First-principles data

[G0W0@r2SCAN] Si3O5(OH)2 [C2, no. 5], start: r²SCAN: smallest vertical quasi-particle gap at the G₀W₀ level with an r²SCAN reference = 9.78 eV, r2SCAN-based G0W0 direct–fundamental gap difference = 0.04 eV
[G0W0@r2SCAN] Ba5CaSi2O10 [C2, no. 5]: smallest vertical quasi-particle gap at the G₀W₀ level with an r²SCAN reference = 5.78 eV, r2SCAN-based G0W0 direct–fundamental gap difference = 0.01 eV
[G0W0@r2SCAN] chalcopyrite MgSiAs2 [I-42d, no. 122]: smallest vertical quasi-particle gap at the G₀W₀ level with an r²SCAN reference = 2.17 eV, r2SCAN-based G0W0 direct–fundamental gap difference = 0.00 eV; vs expt.: band gap = 1.83 eV
[G0W0@r2SCAN] RbGeBr3 [R3m], start: r²SCAN: smallest vertical quasi-particle gap at the G₀W₀ level with an r²SCAN reference = 1.87 eV, r2SCAN-based G0W0 direct–fundamental gap difference = 0.00 eV
[G0W0@r2SCAN] vacancy-ordered double perovskite Rb2HfBr6: smallest vertical quasi-particle gap at the G₀W₀ level with an r²SCAN reference = 5.71 eV, r2SCAN-based G0W0 direct–fundamental gap difference = 0.00 eV
[G0W0@r2SCAN] K3VO4 [P-1, no. 2], start: r²SCAN: smallest vertical quasi-particle gap at the G₀W₀ level with an r²SCAN reference = 6.88 eV, r2SCAN-based G0W0 direct–fundamental gap difference = 0.09 eV
[G0W0@r2SCAN] LiHf2N3 [Cmcm, no. 63]: smallest vertical quasi-particle gap at the G₀W₀ level with an r²SCAN reference = 1.66 eV, r2SCAN-based G0W0 direct–fundamental gap difference = 0.00 eV
[G0W0@r2SCAN] KOCN [R3m, no. 160], start: r²SCAN: smallest vertical quasi-particle gap at the G₀W₀ level with an r²SCAN reference = 8.38 eV, r2SCAN-based G0W0 direct–fundamental gap difference = 0.25 eV
[G0W0@r2SCAN] LiSiBO4 [I-4, no. 82], start: r²SCAN: smallest vertical quasi-particle gap at the G₀W₀ level with an r²SCAN reference = 10.91 eV, r2SCAN-based G0W0 direct–fundamental gap difference = 0.57 eV
[G0W0@r2SCAN] Li3VS4 [I-42m, no. 121], start: r²SCAN: smallest vertical quasi-particle gap at the G₀W₀ level with an r²SCAN reference = 3.32 eV, r2SCAN-based G0W0 direct–fundamental gap difference = 0.15 eV
[G0W0@r2SCAN] InNbO4 [P2/c]: smallest vertical quasi-particle gap at the G₀W₀ level with an r²SCAN reference = 5.17 eV, r2SCAN-based G0W0 direct–fundamental gap difference = 0.11 eV
[G0W0@r2SCAN] InGaSe2 [Pm]: smallest vertical quasi-particle gap at the G₀W₀ level with an r²SCAN reference = 1.74 eV, r2SCAN-based G0W0 direct–fundamental gap difference = 0.00 eV
[G0W0@r2SCAN] NaRhO2 [Fd-3m, no. 227], start: r²SCAN: smallest vertical quasi-particle gap at the G₀W₀ level with an r²SCAN reference = 3.04 eV, r2SCAN-based G0W0 direct–fundamental gap difference = 0.01 eV; vs expt.: NaRhO2 (R-3m): band gap = 1.8 eV (298 K, UV-vis diffuse reflectance)
[G0W0@r2SCAN] vacancy-ordered double perovskite Cs2PtBr6 [Fm-3m], start: r²SCAN: smallest vertical quasi-particle gap at the G₀W₀ level with an r²SCAN reference = 3.57 eV, r2SCAN-based G0W0 direct–fundamental gap difference = 0.04 eV; vs expt.: optical gap = 1.88 eV (powder)
[G0W0@r2SCAN] tetragonal perovskite SrZrO3: smallest vertical quasi-particle gap at the G₀W₀ level with an r²SCAN reference = 5.89 eV, r2SCAN-based G0W0 direct–fundamental gap difference = 0.08 eV
[G0W0@r2SCAN] BPO4 [P2/c, no. 13]: smallest vertical quasi-particle gap at the G₀W₀ level with an r²SCAN reference = 11.09 eV, r2SCAN-based G0W0 direct–fundamental gap difference = 0.08 eV
[G0W0@r2SCAN] Cs4Pb5 [I4], start: r²SCAN: smallest vertical quasi-particle gap at the G₀W₀ level with an r²SCAN reference = 1.44 eV, r2SCAN-based G0W0 direct–fundamental gap difference = 0.03 eV
[G0W0@r2SCAN] Li3NbO4 [I-42m, no. 121], start: r²SCAN: smallest vertical quasi-particle gap at the G₀W₀ level with an r²SCAN reference = 8.23 eV, r2SCAN-based G0W0 direct–fundamental gap difference = 0.22 eV
[G0W0@r2SCAN] FrBaCl3 [I4/mcm, no. 140], start: r²SCAN: smallest vertical quasi-particle gap at the G₀W₀ level with an r²SCAN reference = 7.76 eV, r2SCAN-based G0W0 direct–fundamental gap difference = 0.00 eV
[G0W0@r2SCAN] BiTeBr [P3m1, no. 156], start: r²SCAN: smallest vertical quasi-particle gap at the G₀W₀ level with an r²SCAN reference = 1.95 eV, r2SCAN-based G0W0 direct–fundamental gap difference = 0.02 eV; vs expt.: smallest direct gap = 0.59 eV (absorption edge)
[G0W0@r2SCAN] Na6Cd2S5 [Imm2, no. 44]: smallest vertical quasi-particle gap at the G₀W₀ level with an r²SCAN reference = 3.68 eV, r2SCAN-based G0W0 direct–fundamental gap difference = 0.00 eV
[G0W0@r2SCAN] Cs2KYF6 [Fm-3m, no. 225]: smallest vertical quasi-particle gap at the G₀W₀ level with an r²SCAN reference = 10.69 eV, r2SCAN-based G0W0 direct–fundamental gap difference = 0.00 eV
[G0W0@r2SCAN] alpha-CdSO4: smallest vertical quasi-particle gap at the G₀W₀ level with an r²SCAN reference = 6.74 eV, r2SCAN-based G0W0 direct–fundamental gap difference = 0.34 eV
[G0W0@r2SCAN] CsSrScBr6 [I-4, no. 82]: smallest vertical quasi-particle gap at the G₀W₀ level with an r²SCAN reference = 6.05 eV, r2SCAN-based G0W0 direct–fundamental gap difference = 0.00 eV
[G0W0@r2SCAN] Ba2TaRhSe6 [P-3m1, no. 164], start: r²SCAN: smallest vertical quasi-particle gap at the G₀W₀ level with an r²SCAN reference = 1.19 eV, r2SCAN-based G0W0 direct–fundamental gap difference = 0.00 eV
[G0W0@r2SCAN] KHSeO3 [P-1, no. 2]: smallest vertical quasi-particle gap at the G₀W₀ level with an r²SCAN reference = 7.42 eV, r2SCAN-based G0W0 direct–fundamental gap difference = 0.22 eV
[G0W0@r2SCAN] ThTaN3 [Pm-3m], start: r²SCAN: smallest vertical quasi-particle gap at the G₀W₀ level with an r²SCAN reference = 0.66 eV, r2SCAN-based G0W0 direct–fundamental gap difference = 0.00 eV
[G0W0@r2SCAN] K5CuSb2 [R-3m], start: r²SCAN: smallest vertical quasi-particle gap at the G₀W₀ level with an r²SCAN reference = 2.01 eV, r2SCAN-based G0W0 direct–fundamental gap difference = 0.15 eV
[G0W0@r2SCAN] TlLuF6 [P-6, no. 174], start: r²SCAN: smallest vertical quasi-particle gap at the G₀W₀ level with an r²SCAN reference = 6.62 eV, r2SCAN-based G0W0 direct–fundamental gap difference = 0.05 eV